Calculated properties

When calcite-type VBO3 is calculated with G0W0@HSE06, the least direct gap within one spin by G0W0 from HSE06 is 3.66 eV, the splitting of the conduction edge between the spins by G0W0 from HSE06 is 1.25 eV, the band gap by G0W0 from HSE06 is 3.59 eV and the splitting of the valence edge between the spins by G0W0 from HSE06 is 2.12 eV. We ran G0W0@HSE06 on gamma-Ti3O5 (space group C2/c) and found that its least direct gap within one spin by G0W0 from HSE06 is 0.77 eV, its splitting of the conduction edge between the spins by G0W0 from HSE06 is 0.07 eV, its band gap by G0W0 from HSE06 is 0.77 eV and its splitting of the valence edge between the spins by G0W0 from HSE06 is 4.17 eV. As measured, Ti3O5 (C2/m) has a band gap of 0.14 eV. We ran G0W0@HSE06 on MnVO4 (space group Imma, No. 74) and found that its least direct gap within one spin by G0W0 from HSE06 is 3.17 eV, its splitting of the conduction edge between the spins by G0W0 from HSE06 is 0.00 eV, its band gap by G0W0 from HSE06 is 3.02 eV and its splitting of the valence edge between the spins by G0W0 from HSE06 is 0.00 eV. When rock-salt MnO (space group Fm-3m) is calculated with G0W0@HSE06, the least direct gap within one spin by G0W0 from HSE06 is 4.32 eV, the splitting of the conduction edge between the spins by G0W0 from HSE06 is 0.00 eV, the band gap by G0W0 from HSE06 is 3.71 eV and the splitting of the valence edge between the spins by G0W0 from HSE06 is 0.00 eV. When MnO (Fm-3m) is measured, the band gap is 4.1 eV (powder, O K-edge x-ray emission and absorption). When monoclinic VO2 (space group P21/c, No. 14) is calculated with G0W0@HSE06, the least direct gap within one spin by G0W0 from HSE06 is 1.95 eV, the splitting of the conduction edge between the spins by G0W0 from HSE06 is 0.72 eV, the band gap by G0W0 from HSE06 is 1.85 eV and the splitting of the valence edge between the spins by G0W0 from HSE06 is 1.75 eV. In the lab, it shows a band gap of 0.6 eV (298 K). When TiV2O4 (space group Fd-3m, No. 227) is calculated with G0W0@HSE06, the least direct gap within one spin by G0W0 from HSE06 is 2.20 eV, the splitting of the conduction edge between the spins by G0W0 from HSE06 is 0.00 eV, the band gap by G0W0 from HSE06 is 2.12 eV and the splitting of the valence edge between the spins by G0W0 from HSE06 is 0.00 eV. When double perovskite Ba2NiMoO6 is calculated with G0W0@HSE06, the least direct gap within one spin by G0W0 from HSE06 is 4.00 eV, the splitting of the conduction edge between the spins by G0W0 from HSE06 is 0.00 eV, the band gap by G0W0 from HSE06 is 3.99 eV and the splitting of the valence edge between the spins by G0W0 from HSE06 is 0.00 eV. We ran G0W0@HSE06 on Li8MnO6 (space group R-3, No. 148) and found that its least direct gap within one spin by G0W0 from HSE06 is 5.44 eV, its splitting of the conduction edge between the spins by G0W0 from HSE06 is 0.00 eV, its band gap by G0W0 from HSE06 is 5.25 eV and its splitting of the valence edge between the spins by G0W0 from HSE06 is 0.00 eV. When LaCuO3 (space group Pm-3m) is calculated with G0W0@HSE06, the least direct gap within one spin by G0W0 from HSE06 is 2.85 eV, the splitting of the conduction edge between the spins by G0W0 from HSE06 is 0.00 eV, the band gap by G0W0 from HSE06 is 2.08 eV and the splitting of the valence edge between the spins by G0W0 from HSE06 is 0.00 eV. We ran G0W0@HSE06 on YCu2O4 (space group C2/c) and found that its least direct gap within one spin by G0W0 from HSE06 is 2.39 eV, its splitting of the conduction edge between the spins by G0W0 from HSE06 is 0.00 eV, its band gap by G0W0 from HSE06 is 2.29 eV and its splitting of the valence edge between the spins by G0W0 from HSE06 is 0.00 eV. We ran G0W0@HSE06 on ZrMoO4 (space group I41/amd, No. 141) and found that its least direct gap within one spin by G0W0 from HSE06 is 3.80 eV, its splitting of the conduction edge between the spins by G0W0 from HSE06 is 0.28 eV, its band gap by G0W0 from HSE06 is 3.20 eV and its splitting of the valence edge between the spins by G0W0 from HSE06 is 1.38 eV. When SrCo4O8 (space group C2/m) is calculated with G0W0@HSE06, the least direct gap within one spin by G0W0 from HSE06 is 2.43 eV, the splitting of the conduction edge between the spins by G0W0 from HSE06 is 0.00 eV, the band gap by G0W0 from HSE06 is 2.24 eV and the splitting of the valence edge between the spins by G0W0 from HSE06 is 0.00 eV. We ran G0W0@HSE06 on CrVO4-type VPO4 and found that its least direct gap within one spin by G0W0 from HSE06 is 4.29 eV, its splitting of the conduction edge between the spins by G0W0 from HSE06 is 0.00 eV, its band gap by G0W0 from HSE06 is 4.29 eV and its splitting of the valence edge between the spins by G0W0 from HSE06 is 0.00 eV. When Sr2CuTeO6 (space group I4/m, No. 87) is calculated with G0W0@HSE06, the least direct gap within one spin by G0W0 from HSE06 is 4.69 eV, the splitting of the conduction edge between the spins by G0W0 from HSE06 is 0.00 eV, the band gap by G0W0 from HSE06 is 4.62 eV and the splitting of the valence edge between the spins by G0W0 from HSE06 is 0.00 eV.